Compound & Space group & Case & lab value & Theory & Result \\
\hline
KNaSi8 & P3m1, #156 & - & - & r²SCAN+rVV10 & net magnetization 0.0 μ_B/atom \\
EuCuAs & P6_3/mmc, #194 & - & ordered moment 6.95 μB (for Eu, at 1.5 K, by neutron diffraction, on a powder), saturation moment per atom 2.353 μB (hexagonal BeZrSi-type, single crystal, in a saturating field, 2 K, magnetometry) & r²SCAN+rVV10 & maximum magnetic moment on an individual atom 6.81 μB; saturation magnetization 1.32 T; spin polarization ratio at the Fermi energy (absolute value) 98 %; FM stabilisation energy against the most favourable competing order 16 meV per magnetic atom \\
anti-CdCl2-type Cs2O & R-3m & - & band gap 2.0 eV (n-type) & HSE06 hybrid DFT & calculated energy band gap 2.3 eV \\
FeICl2 & C2, #5 & - & - & DFT (PBE) & maximum magnetic moment on an individual atom 3.41 μB; saturation magnetization 0.00 T; FM stabilisation energy against the most favourable competing order -114 meV per magnetic atom \\
CsLi3(N3)4 & P-4, #81 & - & - & r2SCAN meta-GGA & calculated energy band gap 4.4 eV \\
Pb2MgCdO6 & R3, #146 & - & - & r2SCAN meta-GGA & mass density 8.25 g/cc; signed distance to the hull of all other phases (positive above) 16 meV/atom; cohesive energy per atom 3.99 eV/atom \\
SrMgCdP2 & P3m1 & - & - & r²SCANh & calculated energy band gap 2.1 eV \\
Na3CrF6 & R-3, #148 & - & - & r²SCAN+U & maximum magnetic moment on an individual atom 2.41 μB; saturation magnetization 0.28 T; FM stabilisation energy against the most favourable competing order 0.0 meV per magnetic atom \\
CuMnSeI & Pmm2, #25 & - & - & r²SCAN+rVV10 & volume per atom 25 Å^3/atom \\
PbO & Pmn2_1, #31 & - & PbO (phase not stated): band gap 2.8 eV & HSE06+D3 & calculated energy band gap 2.6 eV \\
BaSeS & Cc, #9 & start: r²SCAN & - & G₀W₀@r²SCAN & minimum direct G0W0 band gap (r2SCAN starting point) 2.89 eV; Eg,dir − Eg (G0W0 on r2SCAN) 0.05 eV \\
ZnIn2S4 & C2/c, #15 & - & ZnIn2S4 (phase not stated): band gap 2.6 eV (single crystal, photoelectric measurements) & DFT (PBE) & calculated energy band gap 1.7 eV \\
K2AlNbO5 & P-6m2, #187 & - & - & DFT (PBEsol) & mass density 3.34 g/cc \\
Li2Y4As2Te3 & Imm2 & - & - & DFT (PBE) & ΔHf -1.3 eV/atom \\
LuIr3Te6 & R-3, #148 & - & - & r²SCAN+D4 & volume per atom 26 Å^3/atom \\
orthorhombic CuGeO3 & Pmma, #51 & - & - & rev-vdW-DF2 & ΔHf -1.3 eV/atom \\